With PBEsol, we obtain for tetragonal K1 Mg1 Sb1 (P4/nmm, no. 129) an a-axis length of 4.781 angstrom, a c of 8.219 angstrom, a mass per unit volume of 3.274 g/cm³, a mean NN distance of 3.141 angstrom and a K–neighbour distance averaged over the 13 closest atoms of 3.824 angstrom. Measurements on it find a = 4.812, c = 8.202 Å. With PBEsol, we obtain for α-NiS (uniaxial strain ε = -2.4% along [1-100]) an a-axis length of 3.359 angstrom, a c of 5.095 angstrom, a mass per unit volume of 5.937 g/cm³, a mean NN distance of 2.308 angstrom, a shortest bond length from Ni to its first coordination sphere of 2.308 angstrom and a first-shell Ni bond distance (max.) of 2.548 angstrom. As measured, unstrained NiS (NiAs type, P63/mmc) has a density of 5.5 g/cm³. As measured, unstrained NiS (β, B8, P63/mmc) has a = 3.42, c = 5.3 Å. Calculations on rhombohedral As2 K4 Zn1 (R-3m, no. 166) with r²SCAN yield an a-axis length of 5.735 angstrom, a c of 26.86 angstrom, a mass per unit volume of 2.420 g/cm³, a mean NN distance of 2.910 angstrom, a shortest bond length from K to its first coordination sphere of 3.312 angstrom and a first-shell K bond distance (max.) of 4.000 angstrom. Measurements on As2 K4 Zn1 (R-3m) find a = 5.753, c = 26.866 Å (293 K, diffraction structure refinement). Calculations on CsCl-type LuAu with PBEsol yield an a-axis length of 3.477 angstrom, a mass per unit volume of 14.70 g/cm³ and a mean NN distance of 3.011 angstrom. In experiments on LuAu (Pm-3m), a = 3.495 Å (diffraction). Calculations on hexagonal Mg1 Mo1 N2 (P63/mmc, no. 194) (under 4 GPa) with PBEsol yield an a-axis length of 2.886 angstrom, a c of 10.45 angstrom, a mass per unit volume of 6.536 g/cm³, a mean NN distance of 2.109 angstrom, a shortest bond length from Mg to its first coordination sphere of 2.133 angstrom and a first-shell Mg bond distance (max.) of 2.133 angstrom. Experimentally, Mg1 Mo1 N2 (P63/mmc) at ambient pressure has a = 2.924 Å (powder XRD). Calculations on tetragonal ordered In0.5Al0.5Sb (P-4m2, no. 115) with PBEsol yield an a-axis length of 4.482 angstrom, a c of 6.338 angstrom, a mass per unit volume of 5.026 g/cm³ and a mean NN distance of 2.716 angstrom. With PBEsol, we obtain for w-AlN (under 2 GPa) an a-axis length of 3.103 angstrom, a c of 4.964 angstrom, a mass per unit volume of 3.288 g/cm³, a mean NN distance of 1.885 angstrom, a shortest bond length from N to its first coordination sphere of 1.885 angstrom and a first-shell N bond distance (max.) of 1.897 angstrom. As measured, AlN (point group 6mm, P63mc) at ambient pressure has a density of 3.26 g/cm³. As measured, AlN (wurtzite, P63mc) at ambient pressure has a = 3.111 Å. With PBEsol, we obtain for cubic Nb1 O1 (Pm-3m, no. 221) an a-axis length of 4.189 angstrom, a mass per unit volume of 7.381 g/cm³ and a mean NN distance of 2.094 angstrom. Experiment gives it a = 4.21 Å (vacancy-ordered rocksalt (Nb3O3)) and a density of 7.3 g/cm³ (cubic, theoretical density). With PBEsol, we obtain for BaAu5 (P6/mmm) an a-axis length of 5.716 angstrom, a c of 4.535 angstrom, a mass per unit volume of 14.52 g/cm³ and a mean NN distance of 2.887 angstrom. Experiment gives it a = 5.69, c = 4.542 Å (diffraction). With PBEsol, we obtain for hcp Na an a-axis length of 3.685 angstrom, a c of 6.191 angstrom, a mass per unit volume of 1.049 g/cm³ and a mean NN distance of 3.685 angstrom. As measured, it has a = 3.767, c = 6.154 Å (α, hP2, below 36 K) and a density of 1.009 g/cm³ (hcp, 5 K, X-ray). With PBEsol, we obtain for tetragonal MgH2 (uniaxial strain ε = -0.5% along [110]) an a-axis length of 4.460 angstrom, a c of 3.011 angstrom, a mass per unit volume of 1.460 g/cm³, a mean NN distance of 1.921 angstrom, a shortest bond length from Mg to its first coordination sphere of 1.917 angstrom and a first-shell Mg bond distance (max.) of 1.948 angstrom. Experiment gives unstrained MgH2 (rutile, tetragonal, P42/mnm) a = 4.517, c = 3.022 Å (300 K, synchrotron powder XRD). Experiment gives unstrained MgH2 (tetragonal, P42/mnm) a density of 1.45 g/cm³ (298 K). Calculations on delafossite AgInO2 (R-3m) (-1% biaxial strain in the (0001) plane) with PBEsol yield an a-axis length of 3.242 angstrom, a c of 18.94 angstrom, a mass per unit volume of 7.361 g/cm³, a mean NN distance of 2.092 angstrom, a shortest bond length from Ag to its first coordination sphere of 2.067 angstrom and a first-shell Ag bond distance (max.) of 2.067 angstrom. Experiment gives unstrained AgInO2 (3-layer polytype, R-3m) a = 3.277, c = 18.887 Å (powder XRD). With PBEsol, we obtain for rhombohedral In1 Na1 O2 (R-3m, no. 166) (uniaxial strain ε = -2.25% along [0001]) an a-axis length of 3.251 angstrom, a c of 16.03 angstrom, a mass per unit volume of 5.768 g/cm³, a mean NN distance of 2.255 angstrom, a shortest bond length from In to its first coordination sphere of 2.202 angstrom and a first-shell In bond distance (max.) of 2.202 angstrom. Experiment gives unstrained In1 Na1 O2 (rhombohedral delafossite, R-3m) a = 3.235 Å (hexagonal setting). Calculations on tetragonal Cd1 Ti2 (I4/mmm, no. 139) ((001) in-plane biaxial strain of +1.6%) with PBEsol yield an a-axis length of 2.862 angstrom, a c of 13.08 angstrom, a mass per unit volume of 6.453 g/cm³, a mean NN distance of 2.817 angstrom, a shortest bond length from Ti to its first coordination sphere of 2.794 angstrom and a first-shell Ti bond distance (max.) of 3.068 angstrom. Experimentally, unstrained Cd1 Ti2 (MoSi2 type, I4/mmm) has a = 2.865, c = 13.42 Å. With PBEsol, we obtain for orthorhombic As2 Fe1 (Pnnm, no. 58) an a-axis length of 5.251 angstrom, a b-axis lattice constant of 5.911 angstrom, a c of 2.842 angstrom, a mass per unit volume of 7.743 g/cm³ and a mean NN distance of 2.328 angstrom. Measurements on it find a = 5.301, b = 5.986, c = 2.882 Å (diffraction, on the paper's own axes) and a density of 7.4 g/cm³ (loellingite). Calculations on rock-salt HfN (under 3 GPa) with PBEsol yield an a-axis length of 4.486 angstrom, a mass per unit volume of 14.16 g/cm³, a mean NN distance of 2.243 angstrom, a shortest bond length from Hf to its first coordination sphere of 2.243 angstrom, a first-shell Hf bond distance (max.) of 2.243 angstrom and a volumetric strain of -1.028 %. Experiment gives HfN (Fm-3m) at ambient pressure a = 4.52 Å (experimental value quoted from Structure Reports) and a density of 14 g/cm³. With r²SCAN, we obtain for calcite CaCO3 (under 5 GPa) an a-axis length of 4.979 angstrom, a c of 16.31 angstrom, a mass per unit volume of 2.848 g/cm³, a mean NN distance of 1.492 angstrom, a shortest bond length from Ca to its first coordination sphere of 2.315 angstrom and a first-shell Ca bond distance (max.) of 2.315 angstrom. When CaCO3 (calcite, R-3c) at ambient pressure is measured, a = 4.989, c = 17.062 Å (299 K, X-ray powder diffraction) and the density is 2.71 g/cm³ (298 K). Calculations on hcp Lu (uniaxial strain ε = -1% along [0001]) with PBEsol yield an a-axis length of 3.449 angstrom, a c of 5.295 angstrom, a mass per unit volume of 10.65 g/cm³, a mean NN distance of 3.313 angstrom, a shortest bond length from Lu to its first coordination sphere of 3.313 angstrom and a first-shell Lu bond distance (max.) of 3.449 angstrom. When unstrained Lu (hexagonal, P63/mmc) is measured, a = 3.51 Å and the density is 9.84 g/cm³ (298 K). With PBEsol, we obtain for rutile ZnF2 (P42/mnm) an a-axis length of 4.721 angstrom, a c of 3.138 angstrom, a mass per unit volume of 4.908 g/cm³, a mean NN distance of 2.028 angstrom, a shortest bond length from F to its first coordination sphere of 2.028 angstrom and a first-shell F bond distance (max.) of 2.044 angstrom. In experiments on it, a = 4.703, c = 3.134 Å (rutile) and the density is 4.95 g/cm³ (298 K). With r²SCAN, we obtain for ferroelectric NaNO2 ((010) in-plane biaxial strain of -1%) (remark: doubtful) an a-axis length of 3.423 angstrom and a shortest bond length from Na to its first coordination sphere of 2.420 angstrom. Experimentally, NaNO2 (Imm2) has a = 3.665, b = 5.358, c = 5.67 Å (diffraction, on the paper's own axes). Calculations on trigonal Al2 B1 P3 (P3m1, no. 156) with PBEsol yield an a-axis length of 3.637 angstrom, a c of 9.141 angstrom, a mass per unit volume of 2.501 g/cm³ and a mean NN distance of 2.168 angstrom. With r²SCAN, we obtain for rhombohedral perovskite LaAlO3 (under 6 GPa) an a-axis length of 5.313 angstrom, a c of 12.98 angstrom, a mass per unit volume of 6.715 g/cm³, a mean NN distance of 2.010 angstrom, a shortest bond length from Al to its first coordination sphere of 1.882 angstrom and a first-shell Al bond distance (max.) of 1.882 angstrom. Measurements on LaAlO3 (perovskite, R-3c) at ambient pressure find a = 3.793 Å (pseudocubic lattice parameter) and a density of 6.532 g/cm³ (from unit-cell volume). Calculations on B3 BeSe with PBEsol yield an a-axis length of 5.135 angstrom, a mass per unit volume of 4.317 g/cm³ and a mean NN distance of 2.223 angstrom. When it is measured, a = 5.14 Å (cF8) and the density is 4.315 g/cm³ (sphalerite). Calculations on hexagonal ordered Ta0.5Nb0.5C (P-6m2, no. 187) with PBEsol yield an a-axis length of 3.026 angstrom, a c of 5.716 angstrom, a mass per unit volume of 10.91 g/cm³ and a mean NN distance of 2.255 angstrom.